DFT results

Within MACE-MPA-0 (machine-learned potential), HfZrTi2N4 [Pmm2] (remark: without LO-TO splitting) is found to have a maximum zone-center phonon frequency (no LO-TO splitting) of 599 1/cm.
Within DFT-PBEsol, Al₆P₅N [P31m] ((0001) biaxial strain, ε = +2.4%) (remark: without LO-TO splitting) is found to have a maximum zone-center phonon frequency (no LO-TO splitting) of 588 1/cm.
Within PET-MAD-S 1.6 (machine-learned potential), In₃Ga₃N₄As₂ [P3m1] (remark: without LO-TO splitting) is found to have a maximum zone-center phonon frequency (no LO-TO splitting) of 576 1/cm.
Within PET-OMat-S (machine-learned potential), TaMoO₄ [P4̄2₁m] (remark: doubtful: it relaxed to a cell whose proportions differ from the given one's by over 8%; without LO-TO splitting) is found to have a maximum zone-center phonon frequency (no LO-TO splitting) of 802 1/cm.
Mg₅ZnSe₆ [Cmmm] was studied in DFT-PBE (remark: without LO-TO splitting), where its maximum zone-center phonon frequency (no LO-TO splitting) equals 211 1/cm.
w-BN was studied in PET-OMAD-S (machine-learned potential) (remark: without LO-TO splitting), where its maximum zone-center phonon frequency (no LO-TO splitting) equals 1130 1/cm. Measurements on BN (hexagonal, P63/mmc) find a highest zone-centre phonon of 1370 cm⁻¹ (Lorentz oscillator parameters from literature infrared data).
rock-salt TiN [Fm3̄m] (at p = 9 GPa) was studied in GFN1-xTB (tight binding) (remark: without LO-TO splitting), where its maximum zone-center phonon frequency (no LO-TO splitting) equals 316 1/cm.
Within MACE-MPA-0+D3(BJ) (machine-learned potential), CdSnO₃ [R32] (remark: without LO-TO splitting) is found to have a maximum zone-center phonon frequency (no LO-TO splitting) of 618 1/cm.
Ca₂TiSnO₆ [Fm3̄m] was studied in LAK (remark: without LO-TO splitting), where its maximum zone-center phonon frequency (no LO-TO splitting) equals 891 1/cm.
Within DFT-PBEsol, GaAlB₂N₄ [Amm2] (under uniaxial strain of +1% in the [100] direction) (remark: without LO-TO splitting) is found to have a maximum zone-center phonon frequency (no LO-TO splitting) of 934 1/cm.
Within DFT-PBE, TiMo₂N₃ [P6̄m2] (remark: without LO-TO splitting) is found to have a maximum zone-center phonon frequency (no LO-TO splitting) of 590 1/cm.
SrAl₂PbO₆ [R32] was studied in MACE-MPA-0 (machine-learned potential) (remark: without LO-TO splitting), where its maximum zone-center phonon frequency (no LO-TO splitting) equals 678 1/cm.
Cd₂InPO₂ [I4/mmm] was studied in MACE-MPA-0 (machine-learned potential) (remark: without LO-TO splitting), where its maximum zone-center phonon frequency (no LO-TO splitting) equals 418 1/cm.
MgHgSe₂ [P3m1] was studied in DFT-PBEsol (remark: without LO-TO splitting), where its maximum zone-center phonon frequency (no LO-TO splitting) equals 270 1/cm.
BAlAsBi [P3m1] (on the lattice of BAlAsSb) was studied in DFT-PBEsol (remark: without LO-TO splitting), where its maximum zone-center phonon frequency (no LO-TO splitting) equals 488 1/cm.
Mo₂C [Pbcn] (at p = 5 GPa) was studied in DFT (LDA) (remark: without LO-TO splitting), where its maximum zone-center phonon frequency (no LO-TO splitting) equals 738 1/cm.